HSE06 run on Au2Si2U [I4/mmm] finished: volume per atom = 19 A^3/atom
PBEsol run on F8SbTl [Amm2] finished: volume per atom = 14 A^3/atom
WC run on NiAs-type TeZr (remark: doubtful: it includes the strain energy of another functional's geometry) finished: ΔEf = -0.9 eV/atom
PBEsol run on pyrite-type SiO2 [Pa-3] finished: incompressibility = 331 GPa [lab value: SiO2 (rutile type, P42/mnm): bulk modulus 313 GPa (single crystal, single-crystal XRD compression)]
TASK run on La2PdAs2 [P63/mmc], at 1.5 GPa finished: electronic density of states near the Fermi level (within about 0.2 eV) = 0.093 states/eV per atom
HSE06 run on zinc blende CdSe, +2.25% strain applied along the [111] axis finished: unit cell dimension a = 6.168 Å, density = 5.421 g/cc, nearest-neighbor distance averaged over all atoms = 2.667 Å, min. Se–1NN distance = 2.667 Å, maximum first-shell bond length around selenium = 2.682 Å, average transverse strain = -0.656 % [lab value: unstrained CdSe (zincblende, F-43m): a = 6.08 Å (300 K), density 5.74 g/cm³ (300 K)]
DD-r²SCANH run on Cs3O4Sb [Imm2] finished: theoretical Eg (direct) = 6.216 eV
LDA+U run on Gd2O3 [P63/mmc] finished: largest on-site spin moment = 6.855 Bohr magnetons
r²SCAN+D3(BJ) run on C10H5ClO3 [P-1], external pressure of 6 GPa finished: maximum first-shell bond length around chlorine = 1.723 Å, ΔV/V0 = -18.94 %
HSE03 run on Mg4O8SiSn [P3m1], -2% strain applied along the [1-100] axis finished: theoretical VBM–CBM gap = 4.5 eV
HSE06 run on AlGa2Mn6 [C2/m] finished: theoretical VBM–CBM gap = 0.0 eV
PET-MAD-S 1.6 (machine-learned potential) run on Al4Pt2TiW [Pmm2] finished: incompressibility = 162 GPa
TASK run on Ba4HgPb2 [R-3m], keeping the Sr4HgPb2 lattice finished: theoretical VBM–CBM gap = 0.6 eV
r²SCAN-L run on Sc2In3B2N7 [I4mm] finished: electronic density of states near the Fermi level (within about 0.4 eV) = 0.287 states/eV per atom
PET-OMAD-S (machine-learned potential) run on BaCa2CdMgZn2 [R3m] finished: single-crystal elastic constant C44 = 12.99 GPa, Hill-averaged Poisson ratio = 0.337, speed of sound (longitudinal, polycrystalline) = 2.945 km/s, vt (polycrystal) = 1.461 km/s, Debye temperature derived from elastic moduli = 157.7 K
r2SCAN run on Al3As3Ga5P5 [Pm] finished: volume per atom = 22 A^3/atom